PET-OMat-S (machine-learned potential) run on TaTiW2 in P42/mmc finished: mean atomic volume = 16.6 Å³ per atom
PBEsol run on KAgPtF6 in P312 finished: mean atomic volume = 17.6 Å³ per atom
r²SCAN run on AlAsS₂ in P2/c, at a pressure of 6 GPa finished: mean atomic volume = 18.2 Å³ per atom
PET-OMat-S (machine-learned potential) run on As₃Be₂PPbSn in P1 finished: mean atomic volume = 22.6 Å³ per atom
PET-OMat-S (machine-learned potential) run on HgTe₂Zn in P3m1 finished: mean atomic volume = 33.1 Å³ per atom
bond-order (force field) run on SC16 GaAs in Pa-3, +2% uniaxial strain along [110] finished: mean atomic volume = 20.9 Å³ per atom [measured: unstrained GaAs (F-43m): volume 22.59 Å³/atom (diffraction)]
HSE06 run on Hf₃Mg₅ in I4/mmm finished: mean atomic volume = 21.8 Å³ per atom
PET-OMat-S (machine-learned potential) run on Cu2AuSn4 in R-3m, at 2.5 GPa finished: mean atomic volume = 21.3 Å³ per atom
r2SCAN+D3(BJ) run on C₄Te₆ in P2₁/c, at a pressure of 4 GPa finished: mean atomic volume = 22.8 Å³ per atom
LDA run on BTa₂ in I4/mcm, ε_biax = +3% in the (001) plane finished: mean atomic volume = 13.7 Å³ per atom [measured: unstrained BTa2 (I4/mcm): volume 13.56 Å³/atom (diffraction)]
r2SCAN+D3(BJ) run on Br₂Cl₄HOs in C2/m, ε_biax = -2% in the (100) plane finished: mean atomic volume = 23.8 Å³ per atom
PBEsol run on NbTa3C2 in C2/m finished: mean atomic volume = 13.7 Å³ per atom
PET-MAD-S 1.6 (machine-learned potential) run on O₂RbY in P6₃/mmc, at a pressure of 10 GPa finished: mean atomic volume = 15.5 Å³ per atom
rVV10 run on C₁₆H₄F₆P₂Se₂ in P1̄ (remark: doubtful: the cell isn't fully relaxed) finished: mean atomic volume = 12.7 Å³ per atom
HSE06 run on CaPb2Te3 in P-3m1 finished: mean atomic volume = 34.0 Å³ per atom
PET-MAD-S 1.6 (machine-learned potential) run on Ag₆Cu in R3̄m, at a pressure of 10 GPa finished: mean atomic volume = 15.3 Å³ per atom
r2SCAN+D3(BJ) run on S₄Se₂TiZr₂ in P3m1, [112̄0] axis strained uniaxially by +3% finished: mean atomic volume = 22.8 Å³ per atom
PBEsol run on InTe-II, [110] axis strained uniaxially by +2% finished: mean atomic volume = 29.4 Å³ per atom [measured: unstrained InTe (Fm-3m): volume 29.22 Å³/atom (diffraction)]
PET-OMAD-S (machine-learned potential) run on Al₃In₄P₆Sb in R3m finished: mean atomic volume = 24.4 Å³ per atom
SOGGA run on BaBiFMg in P4/nmm finished: mean atomic volume = 25.7 Å³ per atom
PBEsol run on Nb₄V in I4/m finished: mean atomic volume = 16.6 Å³ per atom
PET-OMat-S (machine-learned potential) run on CuLaPdZn in R3m finished: mean atomic volume = 20.4 Å³ per atom
MACE-MPA-0 (machine-learned potential) run on CaPbY4O8 in F-43m finished: mean atomic volume = 16.6 Å³ per atom
rev-vdW-DF2 run on GeSeTe in P2₁/m finished: mean atomic volume = 27.1 Å³ per atom